Calculated properties

* MoB-type WB, (110) in-plane biaxial strain of +1%, no out-of-plane cell relaxation: MS1 theoretical band gap 0.00 eV [experiment: unstrained WB (I41/amd): band gap 0 eV (a metal, no gap)]
* W₂MoCo₃ (space group Pmm2), +2.4% isotropic strain within the (010) plane: HISS theoretical band gap 0.00 eV
* CsRbLaRuO₆ (space group F-43m): revTPSS theoretical band gap 0.00 eV
* RbAgC2 (space group P42/mmc): HSE06 theoretical band gap 3.49 eV
* CuAsSe₄ (space group C2/m), [100]–[010] shear strain: +3.6%: PBEsol theoretical band gap 0.00 eV
* CaZn (space group Pm-3m): TPSS theoretical band gap 0.00 eV
* LaLi₃Al₂ (space group P6/mmm): sX-LDA theoretical band gap 0.00 eV
* Co₃Al₄ (space group I4/mmm): PBEsol+SOC theoretical band gap 0.00 eV
* SnGe₁₁Si₂ (space group R3m), pressure: 6 GPa: HSE06 theoretical band gap 0.46 eV
* Sr2IrPt3In4 (space group P-4m2), at 1.5 GPa: r2SCAN+D3(BJ)+SOC theoretical band gap 0.00 eV
* CrPd₂O₆ (space group C2/m), ferromagnetic: r2SCAN+rVV10 theoretical band gap 0.00 eV
* Cl (space group I4/mmm): vdW-DF3-opt1 theoretical band gap 0.00 eV
* stannite-type CuMn₂InSe₄, uniaxial strain ε = +0.5% along [110]: r2SCAN theoretical band gap 1.18 eV
* Mn₃As (space group Pm-3n): HSE06 theoretical band gap 0.00 eV
* BaIn (space group Cmcm): rMS-RPBEl theoretical band gap 0.00 eV
* Mg₃Y₃PtCuAl (space group P-6): PBEsol theoretical band gap 0.00 eV